DFT results

Compound  Symmetry  measured  Method  Result
Ba3BiN  R3m  -  r²SCAN+rVV10  calculated min. direct gap 0.52 eV
CsSnBr$_2$F  P2$_1$/c  -  r²SCAN+rVV10  calculated min. direct gap 2.43 eV
LiSbTe$_2$  R$\bar{3}$m  -  DFT (r2SCAN)  calculated min. direct gap 1.04 eV
AgIn$_2$PS$_2$  I$\bar{4}$m2  -  hybrid DFT (HSE06)  calculated min. direct gap 1.19 eV
Ba$_2$ZrSnO$_6$  Fm$\bar{3}$m  BaZr0.5Sn0.5O3 (alloy, Pm-3m): band gap = 4.2 eV (UV-vis diffuse reflectance at room temperature)  hybrid DFT (HSE06)  calculated min. direct gap 5.90 eV
lanarkite-type Pb$_2$MoO$_5$  -  -  hybrid DFT (HSE06)  calculated min. direct gap 4.07 eV
Lu$_4$O$_5$S  P$\bar{3}$m1  -  hybrid DFT (HSE06)  calculated min. direct gap 4.38 eV
K$_4$S$_3$Cl$_2$  Pmn2$_1$  -  r²SCAN+rVV10  calculated min. direct gap 1.77 eV
MoSi$_2$P$_2$Te$_2$  P$\bar{6}$m2  -  hybrid DFT (HSE06)  calculated min. direct gap 1.02 eV
YCuW2O8  P-1  -  r²SCAN+rVV10  calculated min. direct gap 1.44 eV
SrGeSe$_2$  Cc  -  hybrid DFT (HSE06)  calculated min. direct gap 2.10 eV
MgHfN$_2$  I4$_1$/amd  -  hybrid DFT (HSE06)  calculated min. direct gap 1.80 eV; ρ 8.59 g/cc